DFT results

Task: estimate the r2SCAN+rVV10 result for ordered Sb2Se2.5S0.5 (P-1).
Answer: enthalpy of formation -0.26 eV atom⁻¹

Task: estimate the r2SCAN result for Ta3N2 (P63/mmc).
Answer: enthalpy of formation -1.01 eV atom⁻¹

Task: estimate the r2SCAN+rVV10 result for Zn3O2Te (Cmc21).
Answer: enthalpy of formation -1.15 eV atom⁻¹

Q: What does r2SCAN give for WMo2N (R-3m)?
A: The enthalpy of formation is 0.03 eV atom⁻¹.

Task: estimate the r2SCAN+rVV10 result for CuSe (P-3m1).
Answer: enthalpy of formation -0.19 eV atom⁻¹
When CuSe (P63/mmc) is measured, the formation enthalpy is -0.205 eV per atom (at 298 K, by calorimetry).

Q: What does r2SCAN give for ScTi2VRu8Ge3As (P4/mmm) (NM calculation)?
A: The enthalpy of formation is -0.61 eV atom⁻¹.

Task: estimate the r2SCAN result for AuGaSiO5 (P21/m).
Answer: enthalpy of formation -1.61 eV atom⁻¹

Q: What does r2SCAN give for NbMoSn2 (C2/m)?
A: The enthalpy of formation is -0.02 eV atom⁻¹.

Q: What does r2SCAN give for CrAu7Bi (Amm2)?
A: The enthalpy of formation is -0.01 eV atom⁻¹.

Q: What does r2SCAN give for CoSnSi2 (P4/mmm)?
A: The enthalpy of formation is 0.05 eV atom⁻¹.

Q: What does r2SCAN give for Nb4VN6 (P-6c2)?
A: The enthalpy of formation is -1.26 eV atom⁻¹.

Task: estimate the r2SCAN result for AlSi3C3N (R3m).
Answer: enthalpy of formation -0.60 eV atom⁻¹